First-principles data

With EAM (force field), we obtain for Fe3Ni2 (R-3m) a Voigt–Reuss–Hill shear modulus of 51.73 GPa, an E$_{VRH}$ of 139.0 GPa, a C$_{11}$ of 260.4 GPa, a C$_{12}$ of 107.6 GPa, a C$_{13}$ of 75.71 GPa and a C$_{33}$ of 292.0 GPa. As measured, Fe0.60Ni0.40 (alloy, Fm-3m) has a shear modulus of 72 GPa (paramagnetic-state modulus).

Calculations on Cs$_{4}$MnCoS$_{4}$ (I222, No. 23) with MACE-MPA-0 (machine-learned potential) yield a Voigt–Reuss–Hill shear modulus of 7.12 GPa, an E$_{VRH}$ of 18.87 GPa, a maximum phonon frequency at Γ (simulation cell) of 288.2 cm⁻¹, a formation energy referenced to the Ibam phases of Cs$_{2}$MnS$_{2}$ and Cs$_{2}$CoS$_{2}$ of -11.46 meV per atom, a Poisson's ratio from the Hill-averaged bulk and shear moduli of 0.325 and a longitudinal sound velocity v$_{l}$ (polycrystalline) of 2.663 km s⁻¹.

Calculations on Sc3Ga2N5 (Immm) with r2SCAN meta-GGA yield a Voigt–Reuss–Hill shear modulus of 119.2 GPa, an E$_{VRH}$ of 302.8 GPa, a Poisson's ratio from the Hill-averaged bulk and shear moduli of 0.270, a longitudinal sound velocity v$_{l}$ (polycrystalline) of 8.378 km s⁻¹, a v$_{t}$ (polycrystal) of 4.701 km s⁻¹ and a Debye temperature derived from elastic moduli of 709.0 K.

With DFT (PBEsol), we obtain for Pb$_{3}$ZrHf$_{2}$O$_{9}$ (Cm, No. 8) a Voigt–Reuss–Hill shear modulus of 60.42 GPa and an E$_{VRH}$ of 157.9 GPa.

With SevenNet-l3i5 (machine-learned potential), we obtain for In$_{5}$Sb$_{4}$Bi (R3m, No. 160) a Voigt–Reuss–Hill shear modulus of 11.44 GPa, an E$_{VRH}$ of 31.22 GPa, a C$_{11}$ of 54.63 GPa, a C$_{12}$ of 30.86 GPa, a C$_{13}$ of 29.35 GPa and a C$_{33}$ of 59.12 GPa.

With PET-OMat-S (machine-learned potential), we obtain for ordered PdAs$_{0.5}$P$_{1.5}$ (P1, No. 1) a Voigt–Reuss–Hill shear modulus of 46.53 GPa, an E$_{VRH}$ of 120.9 GPa, a maximum phonon frequency at Γ (simulation cell) of 419.2 cm⁻¹, a formation energy referenced to the C2/c phases of PdAs$_{2}$ and PdP$_{2}$ of 18.75 meV per atom, a Poisson's ratio from the Hill-averaged bulk and shear moduli of 0.299 and a longitudinal sound velocity v$_{l}$ (polycrystalline) of 5.269 km s⁻¹.

With Stillinger-Weber (force field), we obtain for monoclinic SSeTe₂Zn₄ (Cm) a Voigt–Reuss–Hill shear modulus of 33.03 GPa and an E$_{VRH}$ of 87.30 GPa.

With MACE-MPA-0 (machine-learned potential), we obtain for HfZrTiSiO$_{8}$ (I$\bar{4}$m2, No. 119) a Voigt–Reuss–Hill shear modulus of 68.69 GPa, an E$_{VRH}$ of 184.8 GPa, a C$_{11}$ of 338.5 GPa, a C$_{12}$ of 75.35 GPa, a C$_{13}$ of 140.1 GPa and a C$_{33}$ of 432.2 GPa.

Calculations on α-aluminium with EAM (force field) yield a Voigt–Reuss–Hill shear modulus of 32.23 GPa, an E$_{VRH}$ of 85.38 GPa, a C$_{11}$ of 116.6 GPa, a C$_{12}$ of 63.19 GPa, a C$_{44}$ of 36.56 GPa and a Poisson's ratio from the Hill-averaged bulk and shear moduli of 0.324. As measured, it has a shear modulus of 26.1 GPa, a Young's modulus of 72 GPa (pure, soft), a C11 of 107.3 GPa (fcc, single crystal), a C12 of 62 GPa (fcc, single crystal, 298 K), a C44 of 28.3 GPa (fcc, single crystal) and a Poisson's ratio of 0.35 (polycrystal, 295 K).

Calculations on CuInAl (Amm2, No. 38) with PET-OMAD-S (machine-learned potential) yield a Voigt–Reuss–Hill shear modulus of 25.95 GPa and an E$_{VRH}$ of 70.63 GPa.

Calculations on WSiC$_{2}$ (P6$_{3}$mc, No. 186) with PET-OMat-S (machine-learned potential) yield a Voigt–Reuss–Hill shear modulus of 88.10 GPa, an E$_{VRH}$ of 232.6 GPa, a C$_{11}$ of 348.3 GPa, a C$_{12}$ of 198.8 GPa, a C$_{13}$ of 92.00 GPa and a C$_{33}$ of 480.7 GPa.

Calculations on BaPbTiSnO6 (Imm2) with MACE-MPA-0 (machine-learned potential) yield a Voigt–Reuss–Hill shear modulus of 34.22 GPa, an E$_{VRH}$ of 86.54 GPa, a maximum phonon frequency at Γ (simulation cell) of 750.7 cm⁻¹, a Poisson's ratio from the Hill-averaged bulk and shear moduli of 0.264, a longitudinal sound velocity v$_{l}$ (polycrystalline) of 4.012 km s⁻¹ and a v$_{t}$ (polycrystal) of 2.270 km s⁻¹.

With PET-OMat-S (machine-learned potential), we obtain for ordered Ta$_{0.5}$Nb$_{0.5}$N (Imm2, No. 44) a Voigt–Reuss–Hill shear modulus of 220.6 GPa and an E$_{VRH}$ of 542.1 GPa.

With SevenNet-l3i5 (machine-learned potential), we obtain for ScNbC2 (R-3m) a Voigt–Reuss–Hill shear modulus of 148.9 GPa, an E$_{VRH}$ of 359.8 GPa, a C$_{11}$ of 410.1 GPa, a C$_{12}$ of 101.7 GPa, a C$_{13}$ of 107.6 GPa and a C$_{33}$ of 397.6 GPa.

Calculations on YInAlN3 (Cm) with SevenNet-0 (machine-learned potential) yield a Voigt–Reuss–Hill shear modulus of 48.70 GPa, an E$_{VRH}$ of 130.0 GPa, a maximum phonon frequency at Γ (simulation cell) of 637.2 cm⁻¹, a Poisson's ratio from the Hill-averaged bulk and shear moduli of 0.334, a longitudinal sound velocity v$_{l}$ (polycrystalline) of 6.185 km s⁻¹ and a v$_{t}$ (polycrystal) of 3.086 km s⁻¹.

With GFN1-xTB (tight binding), we obtain for SnSi4Ge5 (I-4) a Voigt–Reuss–Hill shear modulus of 36.41 GPa, an E$_{VRH}$ of 94.26 GPa, a C$_{11}$ of 118.4 GPa, a C$_{12}$ of 51.61 GPa, a C$_{13}$ of 58.74 GPa and a C$_{33}$ of 112.7 GPa.